Simulation summary

PBEsol+DMFT gives Cs2NiCl5 (I4mm) a largest lasting moment of a d shell in the paramagnet of 1.038 μB and a largest instantaneous moment of a d shell of 1.387 μB.

DFT-LDA gives ordered Mg0.5Zn0.5LaSn (Immm) a calculated band gap of 0.0 eV.

r²SCAN gives the (10-10) surface of Ta2Fe3Ga (P63/mmc) (4.2 Å film) a mean distance to the nearest neighbour of 2.453 Å, a distance between the film's outermost nuclei of 3.394 Å and a shortest distance between two atoms of 2.262 Å.

GAM predicts that substitutional Mg on the Sc site (site 1 of 2) in Sc8CuC4 (P-1) (1/16 substitution) has a density of states within about 0.4 eV of the Fermi level of 0.765 states/eV per atom.

r²SCAN gives ordered Hf0.2Zr0.4Ti0.4N (Immm) a volume of 11 Å³/atom.

rev-vdW-DF2 predicts that ordered In0.75Ga0.25Te0.375Se0.375S0.25 (Cm) has a volume of 30 Å³/atom.

PET-OMAD-S (machine-learned potential) gives a (110) slab of Ta3VW4 (P4/mmm) (9.0 Å thick) a surface energy of 3.1 J/m2.

GGA-PBEsol predicts that a (001) slab of Rb2AgPS4 (P-1) (10.1 Å thick) has a calculated smallest direct gap of 2.277 eV. When bulk Rb2AgPS4 (P-1) is measured, the band gap is 2.6 eV (298 K, diffuse reflectance).

r²SCAN predicts that the (110) surface of ThAu2In (Fm-3m) (5.0 Å film) (remark: doubtful) has a density of states within about 0.2 eV of the Fermi level of 0.681 states/eV per atom.

GGA-PBEsol predicts that substitutional In on the Os site in Cs2K2OsO4 (C2/m) (1/4 substitution) has a net spin moment of the cell of 5 μB and a largest spin moment on one atom of 0.760 μB.

PBEsol+DMFT predicts that YMnCrSi2 (I-4m2) has a largest lasting moment of a d shell in the paramagnet of 1.925 μB and a largest instantaneous moment of a d shell of 2.600 μB.

PET-OMat-S (machine-learned potential) predicts that a neutral Ni-on-V antisite in Zr2VNi3 (R-3m) (24-atom cell, from the pure elements) has a formation energy of -0.7 eV.

MACE-MPA-0 (machine-learned potential) gives Sc3Se2S2 (C2/m) a formation energy of -1.8 eV/atom.

r²SCAN predicts that neutral interstitial Cu in Ca6Au5Cu (Cmmm) (calculated in a cell of 36 atoms) has a density of states within about 0.4 eV of the Fermi level of 0.595 states/eV per atom.

GGA-PBEsol predicts that neutral Ta on the Ru site in TaRu2Rh (P4/mmm) (32-atom simulation cell, with respect to the elemental phases) has a formation energy of 0.0 eV.

GGA-PBEsol gives a (001) slab of TiMnO4 (P2/c) (7.3 Å thick) (remark: not the ground state) an ionization potential of 6.1 eV.